formula & symmetry & functional & result & experiment \\
\hline
N6 Y1 Zr5 & C2/m & r²SCAN & mean atoms-in-molecules (AIM) basin volume for Y 12.1 Å3; mean atoms-in-molecules (AIM) basin volume for Zr 11.7 Å3; mean atoms-in-molecules (AIM) basin volume for N 13.1 Å3 & - \\
I6 Mg2 V1 & P$\bar{3}$1m & HSE & size of the largest magnetic moment inside any vanadium atomic sphere 2.70 μB & - \\
Fe4 Ni1 Ti5 & P4/mmm & r²SCAN & nearest-neighbour Ti–Fe distance 2.53 Å; nearest-neighbour Ti–Ni distance 2.60 Å & - \\
ordered K$_{0.5}$Li$_{0.5}$PaS$_{3}$ & R3 & r2SCAN+rVV10 & nearest-neighbour Pa–S distance 2.62 Å; nearest-neighbour Li–S distance 2.77 Å; nearest-neighbour K–S distance 3.04 Å & - \\
Ga3 Nb1 & I4/mmm & r²SCAN & DOS(E$_{F}$) 0.15 per eV per atom & - \\
BaCaGaF7 & P2/c & r²SCAN & shear modulus G 28.4 GPa; Young's modulus of elasticity 74.6 GPa; Poisson's ratio (μ) 0.31; ρ$_{calc}$ 4.54 g/cm^3; hydrostatic bulk modulus 65.9 GPa; elastic anisotropy (universal index) 0.54 & - \\
B1 K1 Se2 & R$\bar{3}$c & r2SCAN+rVV10 & electric field gradient V$_{zz}$ at K -0.44 ×10²¹ V/m²; η of the EFG at K 0.72; unsigned quadrupole coupling constant (QCC) of K 0.636 MHz; highest ν$_{NQR}$(K) 0.344 MHz; electric field gradient V$_{zz}$ at B 2.20 ×10²¹ V/m²; η of the EFG at B 0.36 & - \\
Ni5S8 & F-43m & r²SCAN & nearest-neighbour Ni–S distance 2.18 Å & - \\
Mg1 Se1 & Pmmn & r2SCAN+rVV10 & bulk modulus B$_{0}$ 32 GPa & Mg1 Se1 (Fm-3m): bulk modulus 62.8 GPa (powder, energy-dispersive X-ray diffraction under pressure) \\
C$_{7}$H$_{9}$BrClNO$_{4}$ & P$\bar{1}$ & r2SCAN+rVV10 & hole band mass in a direction inclined at 6° to [100] 2.1 m₀; m$_{h}$* (7° from b) 7.7 m₀ & - \\
Al1 Hf6 Zn5 & Immm & r²SCAN & real dielectric function ε$_{1}$(633 nm) 4.2; optical dielectric constant (imaginary part, 633 nm) 30 & - \\
Au2 Pu1 Zn3 & P6/mmm & r²SCAN & volume 19 Å³ per atom & - \\